Computed values

Task: estimate the PET-OMat-S+D3(BJ) (machine-learned potential) result for CaGe₂O₅ in P1̄ (at 6 GPa).
Answer: volume 11 Å³ per atom
In experiments on CaGe2O5 (P-1) at ambient pressure, the volume is 11.35 Å³/atom (diffraction).